{"formula": "ordered BiSbSe1.5Te1.5", "sg": "Cm, no. 8", "case": "Pb at the Bi position (Pb_Bi) (next to 6 Se), site fraction 1/6", "xc": "PBE+D3(BJ)", "remark": "doubtful: the k-points may have missed a band edge, or a crossing of bands", "calculated widest DOS gap near the Fermi level EF [eV]": 0.269, "calculated electronic gap between occupied and empty levels [eV]": 0.000}
{"formula": "vanadium diselenide (VSe2)", "sg": "P-3m1, no. 164", "case": "sheet, 2-layer-thick film", "xc": "r2SCAN meta-GGA", "remark": "not the ground state", "density of states within about 0.2 eV of the Fermi energy [states/eV per atom]": 0.424, "spin polarization near EF [%]": 40.98, "largest atomic spin magnetic moment [μB]": 1.089}
{"formula": "ordered Ga0.4Al0.6P0.8As0.2", "sg": "R3m, no. 160", "case": "(11-20) face, 7.8-Å-thick slab", "xc": "r2SCAN+rVV10", "conduction band minimum below the vacuum level [eV]": 4.3}
{"formula": "InAl2PAs2", "sg": "Imm2", "xc": "HSE06 hybrid DFT", "calculated Eg^dir [eV]": 1.948}
{"formula": "wurtzite indium phosphide", "case": "(10-10) face, 14.4-Å-thick slab", "xc": "DFT (PBEsol)", "E_vac − E_VBM [eV]": 5.1, "experimental value": "InP (F-43m): ionisation energy = 5.75 eV"}
{"formula": "MgZrInC", "sg": "P-6m2, no. 187", "case": "neutral Mg-on-In antisite defect (Mg_In) (next to 6 In and 6 Zr), cell size N_atoms = 32", "xc": "r2SCAN meta-GGA", "average outward displacement of the defect's nearest neighbors [Å]": 0.013, "largest displacement magnitude among host-lattice atoms [Å]": 0.033}
{"formula": "zinc-blende HgSe", "sg": "F-43m", "case": "(110) surface, 20.0 Å film", "xc": "DFT (PBE)", "mean distance to the closest neighbouring atom [Å]": 2.674, "slab thickness d between the centres of the outermost atoms [Å]": 18.13, "closest atom–atom distance [Å]": 2.639}
{"formula": "Co2AlPb2", "sg": "P-3m1, no. 164", "case": "(10-10) face, 3.5-Å-thick slab", "xc": "SevenNet-l3i5 (machine-learned potential)", "γ_surf [J/m²]": 1.1}
{"formula": "TiPtSi", "sg": "F-43m", "xc": "PET-MAD-S 1.6 (machine-learned potential)", "average volume per atom [A^3/atom]": 17}
{"formula": "STO (SrTiO3)", "sg": "P4/mbm, no. 127", "case": "H at the O position (H_O) (site 2 of 2), site fraction 1/18", "xc": "SevenNet-l3i5 (machine-learned potential)", "substitution energy E_sub [eV]": 4.1}
{"formula": "CdZnO2", "sg": "R3m", "case": "(11-20) surface, 5.0 Å film", "xc": "DFT-LDA", "mean distance to the closest neighbouring atom [Å]": 1.920, "slab thickness d between the centres of the outermost atoms [Å]": 3.561, "closest atom–atom distance [Å]": 1.828}
{"formula": "MoPt2-type VNi2", "case": "(010) face, 8.8-Å-thick slab", "xc": "DFT (PBEsol)", "vacuum work function [eV]": 4.6}
{"formula": "Mg3Zn4O7", "sg": "Cm, no. 8", "xc": "r2SCAN meta-GGA", "calculated widest DOS gap near the Fermi level EF [eV]": 2.124, "calculated electronic gap between occupied and empty levels [eV]": 2.124}
{"formula": "Co6Pd", "sg": "C2/m, no. 12", "case": "(100) face, 4.2-Å-thick slab", "xc": "DFT (PBE)", "γ_surf [J/m²]": 2.1}
{"formula": "Sn3PbSe3S", "sg": "P4/mmm, no. 123", "xc": "vdW-DF2", "remark": "doubtful: the cell and its end members may not have kept one structure", "Sn3PbSe4–Sn3PbS4 mixing energy (Pm-3m endmembers as reference) [meV atom⁻¹]": 8.660}
{"formula": "Ag3CuI4", "sg": "P-43m, no. 215", "xc": "PET-MAD-S 1.6 (machine-learned potential)", "polycrystalline shear modulus in the Voigt-Reuss-Hill approximation [GPa]": 6.41, "Young's modulus E in the Hill approximation [GPa]": 18.01, "stiffness matrix element C11 [GPa]": 35.94, "stiffness matrix element C12 [GPa]": 28.99, "stiffness matrix element C44 [GPa]": 9.66, "largest normal-mode wavenumber at the simulation cell's Brillouin-zone center [cm⁻¹]": 133.5}
{"formula": "cesium fluorosilicate (Cs2SiF6)", "sg": "Fm-3m, no. 225", "case": "neutral Cs vacancy defect (v_Cs), 36-atom simulation cell, with respect to the elemental phases", "xc": "DFT (PBEsol)", "defect formation enthalpy ΔHf [eV]": 7.1}
{"formula": "ordered Cd0.25Hg0.75Se", "sg": "P-43m, no. 215", "xc": "DFT (PBE)", "remark": "doubtful", "polycrystalline shear modulus in the Voigt-Reuss-Hill approximation [GPa]": 11.96, "Young's modulus E in the Hill approximation [GPa]": 32.84, "stiffness matrix element C11 [GPa]": 51.21, "stiffness matrix element C12 [GPa]": 39.03, "stiffness matrix element C44 [GPa]": 18.75, "VRH Poisson's ratio": 0.373}
{"formula": "rock-salt ZrC", "sg": "Fm-3m", "case": "(001) surface, 7.1 Å film", "xc": "DFT-LDA", "vacuum work function [eV]": 4.2, "experimental value": "ZrC (Fm-3m): work function = 3.8 eV"}
{"formula": "Hf2TiVN4", "sg": "Cmmm, no. 65", "case": "Zr at the Hf position (Zr_Hf), with 12.5% zirconium", "xc": "vdW-DF-cx", "density of states within about 0.4 eV of the Fermi energy [states/eV per atom]": 0.442, "spin polarization near EF [%]": 2.37, "total magnetization of the cell [μB]": 3.851, "largest atomic spin magnetic moment [μB]": 1.223}
{"formula": "LiBeAs", "sg": "P4/nmm", "case": "(100) surface, 9.4 Å film", "xc": "DFT (PBE)", "mean distance to the closest neighbouring atom [Å]": 2.378, "slab thickness d between the centres of the outermost atoms [Å]": 7.734, "closest atom–atom distance [Å]": 2.193}
{"formula": "TiNiSi2", "sg": "Pmn21, no. 31", "case": "(100) face, 3.8-Å-thick slab", "xc": "DFT (PBEsol)", "density of states within about 0.2 eV of the Fermi energy [states/eV per atom]": 0.580}
{"formula": "SiGeN2O", "sg": "P21, no. 4", "xc": "DFT (PBE)", "avg. distance from Si to its 4 NNs [Å]": 1.716, "avg. distance from Ge to its 4 NNs [Å]": 1.829}
{"formula": "SnSb2Se2Te2", "sg": "R-3m, no. 166", "case": "Ge at the Sn position (Ge_Sn), site fraction 1/4", "xc": "DFT (PBEsol)", "density of states within about 0.4 eV of the Fermi energy [states/eV per atom]": 0.385}
{"formula": "3R-molybdenum disulphide", "sg": "R3m, no. 160", "case": "sheet, 3-layer-thick film", "xc": "DFT-LDA", "remark": "doubtful", "conduction band minimum below the vacuum level [eV]": 4.6, "experimental value": "MoS2 (P63/mmc): electron affinity = 4 eV"}
{"formula": "magnesium chromite (MgCr2O4)", "sg": "I41/amd, no. 141", "case": "neutral O vacancy defect (v_O), 28-atom simulation cell, with respect to the elemental phases", "xc": "DFT (PBEsol)", "defect formation enthalpy ΔHf [eV]": 5.1}
{"formula": "α-germanium selenide", "case": "sheet, 4-layer-thick film", "xc": "DFT-LDA", "E_vac − E_VBM [eV]": 4.8, "experimental value": "GeSe (orthorhombic (GeS-type, Pnma)): ionisation energy = 5.47 eV (photoemission)"}
{"formula": "Na2BiSbO6", "sg": "R3, no. 146", "case": "Mg at the Na position (Mg_Na) (site 2 of 2), site fraction 1/8", "xc": "MACE-MPA-0 (machine-learned potential)", "substitution energy E_sub [eV]": -1.9}
{"formula": "B-phase vanadium dioxide", "case": "(001) face, 6.2-Å-thick slab", "xc": "r2SCAN+D3(BJ)-ATM", "vacuum work function [eV]": 4.7, "experimental value": "VO2 (P21/c): work function = 4.81 eV"}
{"formula": "ordered In0.5Al0.5As0.5P0.5", "sg": "P3m1, no. 156", "case": "Si at the As position (Si_As), site fraction 1/9", "xc": "HSE06 hybrid DFT", "calculated widest DOS gap near the Fermi level EF [eV]": 1.600, "calculated electronic gap between occupied and empty levels [eV]": 0.000, "total magnetization of the cell [μB]": 1, "largest atomic spin magnetic moment [μB]": 0.069}
{"formula": "δ′-dititanium nitride", "sg": "I41/amd, no. 141", "case": "O at the N position (O_N), site fraction 1/10", "xc": "r2SCAN meta-GGA", "density of states within about 0.4 eV of the Fermi energy [states/eV per atom]": 0.459}
{"formula": "ordered In0.75Ga0.25Se0.75S0.25", "sg": "P3m1, no. 156", "case": "P at the S position (P_S), site fraction 1/4", "xc": "DFT-LDA", "remark": "doubtful: it includes the strain energy of another functional's geometry", "substitution energy E_sub [eV]": 1.8}